Calculations on In1 N3 Sc1 Y1 in No. 107 (+2% isotropic strain within the (100) plane) with PET-OMAD-S (machine-learned potential) (remark: without LO-TO splitting) yield a highest Γ-point phonon frequency of 555 cm-1. With GLLB-SC, we obtain for Br5 Cl3 Zr2 in No. 1 (-1.2% isotropic strain within the (010) plane) (remark: doubtful) a directionally averaged hole effective mass (harmonic mean) of 1.640 m_e. Calculations on C6 Si5 Sn1 in No. 156 with GFN1-xTB (tight binding) yield a mean atomic volume of 11.6 Å³ per atom. Calculations on Hg1 In1 Pt1 in No. 156 (-3.6% isotropic strain within the (0001) plane) with CHGNet 0.3.0 (machine-learned potential) yield an energy relative to the unstrained structure of 7.331 meV per atom and a mean in-plane stress (negative in compression) of -1.435 GPa. Experiment gives LaScO3 (Pnma) a = 5.794, b = 8.095, c = 5.678 Å (295 K, on the paper's own axes). Experiment gives unstrained LaScO3 (perovskite, Pnma) a density of 5.786 g/cm³ (from unit-cell volume). Calculations on orthorhombic perovskite LaScO₃ (+1% isotropic strain within the (001) plane) with GGA-PBEsol yield an a of 5.831 Å, a b of 8.127 Å, a lattice constant c of 5.594 Å, a crystal density of 5.809 g/cm3, an average distance from each atom to its closest neighbor of 2.152 Å and a minimum distance from Sc to its nearest neighbors of 2.092 Å. Calculations on Y6ScInN8 in P2/m with PET-OMat-S (machine-learned potential) yield a frequency of the lowest Γ-point optical mode (negative values denote imaginary frequencies) of 89.85 cm-1. With MACE-MPA-0 (machine-learned potential), we obtain for FeCo2NiB4 in Pm (-4.5% biaxial strain in the (100) plane, other dimensions held) an energy relative to the unstrained structure of 66.02 meV per atom and a mean in-plane stress (negative in compression) of -33.68 GPa. With LAK, we obtain for O2 Zr1 in No. 12 a directionally averaged hole effective mass (harmonic mean) of 4.122 m_e. Calculations on O8 Ti3 V1 in No. 186 with GGA-PBEsol yield a maximum atom-resolved spin moment of 0.635 Bohr magnetons and an energy relative to the Cmmm phase (form 1) of 83.39 meV per atom. Calculations on Hf1 O3 Pd1 in No. 148 (under uniaxial strain of +3% in the [0001] direction, other dimensions fixed) with GGA-PBE yield an average distance from each atom to its closest neighbor of 2.098 Å, a minimum distance from Hf to its nearest neighbors of 2.047 Å and a longest center-to-vertex distance in the Hf coordination polyhedron of 2.197 Å. With PBE+rVV10L, we obtain for Ge1 Hf1 O8 Si1 Zr1 in No. 119 a directionally averaged hole effective mass (harmonic mean) of 2.598 m_e. Calculations on Ba1 O6 Pb1 Zr2 in No. 38 with HSE yield a calculated energy band gap of 5.04 eV. With GW (G0W0@PBEsol), we obtain for Al1 In1 P1 Sb1 in No. 115 a calculated lowest direct bandgap of 0.594 eV. With GGA-PBEsol, we obtain for C1 Ge2 in No. 156 (P = 2 GPa) (remark: doubtful: the k-mesh, or the interpolation on it, may be too coarse) an average distance from each atom to its closest neighbor of 2.089 Å and a longest center-to-vertex distance in the Ge coordination polyhedron of 2.769 Å. Calculations on Ge3C5 in P-43m with GGA-PBEsol yield a calculated energy band gap of 1.20 eV. With GGA-PBE, we obtain for Hf1 Si2 Ti1 in No. 47 a mean atomic volume of 16.1 Å³ per atom. Calculations on PtCu5 in C2/m (-0.5% uniaxial strain along [001]) with r²SCAN yield an a of 10.80 Å, a b of 2.689 Å, a lattice constant c of 5.204 Å, a crystal density of 11.61 g/cm3, an average distance from each atom to its closest neighbor of 2.524 Å and a minimum distance from Pt to its nearest neighbors of 2.601 Å. With GGA-PBE, we obtain for Al4 O2 Se1 Te1 in No. 42 a mean atomic volume of 24.1 Å³ per atom. With PET-OMat-S (machine-learned potential), we obtain for NaLiCl2 in P4/mmm (remark: without LO-TO splitting) a highest Γ-point phonon frequency of 227 cm-1. Calculations on L12 Fe3Pd in Pm-3m with r²SCAN (remark: without LO-TO splitting) yield a highest Γ-point phonon frequency of 278 cm-1. Calculations on NbSiC2 in P3m1 (P3m1 order with 12% unlike pairs) with GGA-PBEsol yield a mean atomic volume of 12.1 Å³ per atom. Calculations on Nb3 Ru4 Ti1 in No. 65 with GGA-PBEsol yield a mean density of states in a window of roughly ±0.2 eV centred on E_F of 1.040 states/eV per atom. In the lab, YTaO4 (P2/c) shows an optical gap of 5.1 eV (at an unstated temperature, from absorption and luminescence, on a powder). With LAK, we obtain for M'-YTaO₄ in No. 13 a calculated energy band gap of 4.73 eV. Calculations on Ge1 S4 Si1 in No. 82 (+3% [001] uniaxial strain) with GGA-PBE yield a mean atomic volume of 24.2 Å³ per atom. Calculations on Co1 Ge1 Li2 O4 in No. 10 (+1% [010] uniaxial strain) with GGA-PBEsol yield a calculated energy band gap of 0.00 eV. Calculations on Mo1 N2 Ru1 in No. 166 (P = 4 GPa) with r²SCAN yield a mean atomic volume of 9.8 Å³ per atom. With GGA-PBE, we obtain for Nb1 O6 Pb2 Ti1 in No. 123 (P = 5 GPa) a relative volume variation of -2.706 %. Calculations on a sheet of WS2 with GGA-PBEsol yield an a of 3.145 Å, an average distance from each atom to its closest neighbor of 2.399 Å, a thickness d from the bottommost to the topmost atom of 3.137 Å, a minimum distance from W to its nearest neighbors of 2.399 Å and a longest center-to-vertex distance in the W coordination polyhedron of 2.399 Å. With GGA-PBE, we obtain for Mg1 N2 Sn1 in No. 156 (remark: doubtful) a C44 of 48.58 GPa, a Poisson's ratio (Voigt–Reuss–Hill average) of 0.287, a polycrystalline longitudinal sound velocity of 6.197 km s⁻¹, a polycrystalline shear wave velocity of 3.387 km s⁻¹ and a θ_D^el of 461.1 K. With GGA-PBEsol, we obtain for Al1 O7 Sc1 Si2 in No. 5 an enthalpy of formation of -3.10 eV atom⁻¹. In experiments on Ag (Fm-3m), the band gap is 0 eV (a metal, no gap). With PBE+SOC, we obtain for 4H-Ag in No. 194 a calculated energy band gap of 0.00 eV. Calculations on Hf1 O8 Zr3 in No. 38 (-2% isotropic strain within the (001) plane) with GGA-PBE yield a longest center-to-vertex distance in the Zr coordination polyhedron of 2.057 Å and a (001) out-of-plane strain of 0.977 %.